Compound	Space group	System	experimental value	Functional	Remark	Result
tetragonal RuIr₂Co (100) surface	I4/mmm, tetragonal	d_slab = 3.7 Å	-	PBEsol+DMFT	-	largest lasting magnetic moment of any d shell in the paramagnetic regime 0.932 μB; instantaneous d-shell moment (maximum over sites) 1.678 μB; effective mass enhancement 1.760
LiFeW2O8	C2/c	Ni substituting for Fe, 1 in 4	-	GGA-PBEsol	not the ground state; doubtful: two programs disagree under PBEsol	substitution energy E_sub 1.6 eV
tetragonal MnGa₃	P4₂/mnm, tetragonal	-	-	r²SCAN	without LO-TO splitting	ω_max(Γ) 349 1/cm
tetragonal Ba₂Ca₄Bi₃F₂	I4/mmm, tetragonal	neutral interstitial H, 33-atom host supercell, chemical potentials taken from the elemental phases	-	r²SCAN+SOC	doubtful: it includes the strain energy of another functional's geometry	E_f -1.1 eV
orthorhombic CdGeAsP	I2₁2₁2₁, orthorhombic	-	-	r²SCAN	-	ΔHf -0.2 eV/atom
tetragonal Hf₅N₄ (100) surface	I4/m, tetragonal	d_slab = 7.1 Å	-	r²SCAN	-	WF 2.7 eV
MgMoO4	Cmcm	neutral O interstitial, 36-atom cell	undoped MgMoO4 (C2/m): band gap 4.97 eV (single crystal, optical absorption edge)	HSE	-	theoretical largest energy gap near the Fermi level 4.888 eV; theoretical highest occupied to lowest unoccupied eigenvalue gap 4.888 eV
cubic Ti₃Mo	Fm-3m, cubic	-	-	MN15-L	doubtful	theoretical VBM–CBM gap 0.0 eV
Sr2Ag3In4Sn	P-4m2	neutral Ag vacancy (5-fold site), 30-atom cell, from the pure elements	-	GGA-PBEsol	-	E_f 0.8 eV
monoclinic Ca₃Ir₂B (100) surface	C2/c, monoclinic	d_slab = 9.0 Å	-	HSE	-	density of states N(E) averaged over approximately EF ± 0.2 eV 0.430 states/eV per atom
orthorhombic Y₂Zn₃Ge	Fmmm, orthorhombic	neutral interstitial Ne, 36 atoms per supercell	-	r²SCAN	-	density of states N(E) averaged over approximately EF ± 0.4 eV 0.432 states/eV per atom
monoclinic In₃Al₂P₃Sb₂ (010) surface	Cm, monoclinic	d_slab = 8.4 Å	-	r²SCAN	-	IP 5.4 eV
Sr3YZn4	P4/mmm	(110) surface, 5.3 Å film	-	vdW-DF-C09	doubtful	density of states N(E) averaged over approximately EF ± 0.2 eV 0.688 states/eV per atom
SrRhGe2Si	I4mm	neutral Rh vacancy, 45-atom cell	-	GGA-PBEsol	-	density of states N(E) averaged over approximately EF ± 0.4 eV 0.358 states/eV per atom
Na	Im-3m	(111) surface, 4.8 Å film	-	r²SCAN	-	average nearest-neighbor distance ⟨dNN⟩ 3.477 Å; separation of the film's two opposite outermost atomic planes 3.504 Å; minimum nearest-neighbour distance 3.450 Å
Pb2HgS2I2	C2/m	(010) surface, 8.9 Å film	-	HISS	-	theoretical minimum direct energy gap 3.463 eV
Mg3Ir3ZnGa2	P-62m	Ag substituting for Ir, 1 in 9	-	LDA	doubtful: it includes the strain energy of another functional's geometry	substitution energy E_sub 0.9 eV
tetragonal Cs₃H₂F	I4/mmm, tetragonal	-	-	HSE	-	ΔHf -1.0 eV/atom
rhombohedral Mg₄Rh₂AuCu	R-3m, rhombohedral	neutral Rh vacancy, 32-atom host supercell, chemical potentials taken from the elemental phases	-	AM05	doubtful: it includes the strain energy of another functional's geometry	E_f 0.8 eV
Ta2Ti3C5	Immm	(010) surface, 6.5 Å film	-	GGA-PBEsol	-	WF 3.9 eV
hexagonal KHfCl₃	P6₃/mmc, hexagonal	-	-	GGA-PBEsol	-	cell volume per atom 25 A^3/atom
L12-ordered CoPt₃	-	Au substitutional on Pt, substitution level 1/24	-	r²SCAN	-	density of states N(E) averaged over approximately EF ± 0.4 eV 0.776 states/eV per atom; spin polarisation in the vicinity of the Fermi level -18.62 %; maximum local spin moment 2.278 μB
orthorhombic H₆CoN₂Cl₂	Imma, orthorhombic	neutral Cl vacancy, 44 atoms per supercell	-	LC-ωPBE	-	theoretical largest energy gap near the Fermi level 6.440 eV; theoretical highest occupied to lowest unoccupied eigenvalue gap 6.440 eV; total spin magnetic moment of the cell 5 μB; maximum local spin moment 1.790 μB
orthorhombic Ag₂TiTe₃	Cmc2₁, orthorhombic	-	-	r²SCAN	-	cell volume per atom 32 A^3/atom
hexagonal Zr₂V₃Pt (10-10) surface	P6₃/mmc, hexagonal	d_slab = 8.8 Å	-	HSE	doubtful: it includes the strain energy of another functional's geometry	surface energy σ 2.4 J/m2
MoSi2-type Au2Al	I4/mmm	-	Au2Al (γ): formation enthalpy -104.7 kJ/mol	LDA	doubtful: it includes the strain energy of another functional's geometry	ΔHf -0.4 eV/atom
orthorhombic Au₃Ga₂Al (001) surface	Pmmn, orthorhombic	d_slab = 15.7 Å	-	HSE	doubtful: it includes the strain energy of another functional's geometry	surface energy σ 0.8 J/m2
hexagonal BaCeN₂ (11-20) surface	P6₃/mmc, hexagonal	d_slab = 9.1 Å	-	HISS	-	theoretical minimum direct energy gap 1.209 eV
orthorhombic CoZnSnO₄	Imma, orthorhombic	neutral Co vacancy, 28 atoms per supercell	-	PBE0	-	theoretical highest occupied to lowest unoccupied eigenvalue gap 2.255 eV; total spin magnetic moment of the cell 9 μB; maximum local spin moment 3.202 μB
2H-niobium diselenide	-	neutral Nb vacancy, Se-rich limit, 24-atom supercell	-	SCAN	doubtful: it includes the strain energy of another functional's geometry	E_f 1.6 eV
trigonal Sc₂O (11-20) surface	P-3m1, trigonal	d_slab = 8.0 Å	-	vdW-DF3-opt1	doubtful: it includes the strain energy of another functional's geometry	surface energy σ 1.4 J/m2
orthorhombic Na₃LiO₄	Amm2, orthorhombic	-	-	LDA	doubtful: it includes the strain energy of another functional's geometry	mixing enthalpy with respect to P42/mnm LiO and P42/mnm NaO 21.07 meV/atom